| Compound | Symmetry | Case | lab value | Functional | Remark | Result |
|---|---|---|---|---|---|---|
| Fe6SiGe2 | P-62m | (10-10) surface, 16.7 Å film | - | hybrid DFT (HSE06) | - | net magnetization 1.66 μB per atom |
| ScCo₂ZnGe₂ | No. 164 | cadmium-on-zinc substitution, 1 in 6 | - | hybrid DFT (HSE06) | - | substitution energy E_sub 1.42 eV |
| Y₂NiZn | - | (110)-cut slab, about 10 Å thick, with Sc for the outermost Y | - | HSE12 | - | electron work function 3.46 eV |
| Cd₅S₂Se₂Te | No. 1 | - | - | hybrid DFT (HSE06) | - | calculated widest band gap in the vicinity of the Fermi level 1.226 eV; calculated energy gap between occupied and unoccupied states 1.226 eV |
| Ga₂SeSTe | No. 9 | - | - | DFT (r2SCAN) | - | density 4.574 g/cm3; mean nearest-neighbor separation 2.387 Å; unit-cell edge length a 10.24 Å; unit-cell parameter b 10.20 Å; c-axis lattice parameter 7.207 Å; conventional unit cell angle β 133.2 deg |
| IrNiSi(110) | No. 216 | 7.7 Å film | - | hybrid DFT (HSE06) | - | electron work function 5.13 eV |
| ScPd₆Sn₂ | No. 189 | neutral oxygen interstitial defect, 27-atom cell | - | HISS | - | DOS near EF (about ±0.4 eV) 0.238 states/eV per atom |
| Co₂ZrSi₂ | No. 139 | - | - | SOGGA | - | DOS near EF (about ±0.4 eV) 0.561 states/eV per atom |
| Ba4CuAu2Zn | Cm | - | - | hybrid DFT (HSE06) | - | DOS near EF (about ±0.4 eV) 0.636 states/eV per atom; energy of mixing ΔE_mix (reference states: Ba₄Au₃Zn and Ba₄Cu₃Zn, both in space group Pmm2) -1.120 meV atom⁻¹ |
| Mg₂MnI₆ | No. 162 | - | - | DFT (LDA) | - | calculated bandgap 1.33 eV |
| K4ThO4 | C2/m | (010) surface, 3.7 Å film | - | DFT (r2SCAN) | - | surface formation energy 0.54 J/m² |
| Y2TiInN | P4/mmm | - | - | SevenNet-0 (machine-learned potential) | - | Voigt–Reuss–Hill shear modulus 41.62 GPa; VRH Young's modulus 109.7 GPa; C11 167.7 GPa; C12 42.95 GPa; C13 73.77 GPa; C33 202.1 GPa |
| Hf₅Te₄ | No. 87 | - | - | r2SCAN-L | - | DOS near EF (about ±0.4 eV) 0.587 states/eV per atom |
| Cu₃AsSe₄ | No. 215 | antimony-on-selenium substitution, 1 in 16 | - | optB86b-vdW | doubtful: it includes the strain energy of another functional's geometry | substitution energy E_sub 0.82 eV |
| Ca₂PtAu(010) | No. 38 | 7.8 Å film | - | MS-PBEl | doubtful: it includes the strain energy of another functional's geometry | surface formation energy 0.86 J/m² |
| SbSeO | - | tellurium-on-antimony substitution in a sheet, 1 in 10 | - | MACE-MPA-0 (machine-learned potential) | doubtful | substitution energy E_sub 1.17 eV |
| GdCd₃(0001) | No. 194 | 7.4 Å film | - | DFT (r2SCAN) | - | net magnetization 1.85 μB per atom |
| Hf₂Au₈Zn | No. 71 | - | - | DFT (r2SCAN) | - | E_form -0.37 eV atom⁻¹ |
| strontium disulfide (SrS₂) | No. 15 | phosphorus-on-sulfur substitution, 1 in 16 | SrS2 (C2/c): band gap 2.47 eV (nanostructure, diffuse reflectance) | hybrid DFT (HSE06) | doubtful | calculated widest band gap in the vicinity of the Fermi level 1.057 eV |
| orthorhombic copper germanate | - | aluminum-on-copper substitution, 1 in 8 | - | r2SCAN+D3(BJ) | not the ground state | M_tot per cell 6 μB; max. atomic spin moment ms 0.680 μB |
| Mg₂Zn₃Ga₄ | No. 69 | copper-on-gallium substitution, 1 in 16 | - | hybrid DFT (HSE06) | - | DOS near EF (about ±0.4 eV) 0.292 states/eV per atom |
| Hf₂SnS₆ | No. 162 | two-dimensional crystal, 1 layer | - | HSE06+D3 | - | calculated bandgap 1.68 eV |
| ZrNi2Si2 | I4/mmm | (100) surface, 9.3 Å film | - | DFT (r2SCAN) | - | mean nearest-neighbor separation 2.342 Å; slab thickness between the outermost nuclei 7.862 Å; shortest interatomic distance d_min 2.201 Å |
| K₂NaRhF₆(110) | No. 225 | 5.9 Å film | - | hybrid DFT (HSE06) | - | electron affinity 2.12 eV |
| Hf₆Co₄SiGe₅ | No. 8 | - | - | SevenNet-0 (machine-learned potential) | - | aggregate shear-wave velocity VS 1.920 km/s; Debye temperature from elastic wave velocities 256.7 K |
| BaPtAuAs₂ | No. 67 | strontium-on-barium substitution, 1 in 6 | - | DFT (r2SCAN) | - | unit-cell edge length a 6.513 Å; unit-cell parameter b 6.516 Å; c-axis lattice parameter 10.27 Å; average distance from the dopant site to its 18 nearest neighbors 3.489 Å; per-atom volume change ΔV/V0 -0.696 % |
| ZrIrPtZn(100) | No. 119 | 10.2 Å film | - | DFT-PBEsol | - | surface formation energy 2.32 J/m² |
| CaAg₂GeSi(100) | No. 107 | 8.5 Å film | - | hybrid DFT (HSE06) | - | electron work function 3.89 eV |
| Ca₆Au₅Cu | No. 12 | neutral antisite copper on the gold sublattice (site 3 of 3), 36-atom cell, from the pure elements | - | SevenNet-l3i5 (machine-learned potential) | - | formation energy E_f 1.44 eV |
| Co₂Pt₂Ni₅ | No. 12 | - | - | DFT (LDA) | - | DOS near EF (about ±0.4 eV) 1.393 states/eV per atom; spin polarization around the Fermi energy -56.97 %; max. atomic spin moment ms 1.723 μB |
| Ag2PbBr4 | C2/m | (110) surface, 4.2 Å film | - | hybrid DFT (HSE06) | - | ionisation energy 6.98 eV |
| In5Te6 | C2/m | neutral Te vacancy (site 1 of 2), 33-atom cell | - | vdW-DF2 | - | DOS near EF (about ±0.4 eV) 0.359 states/eV per atom |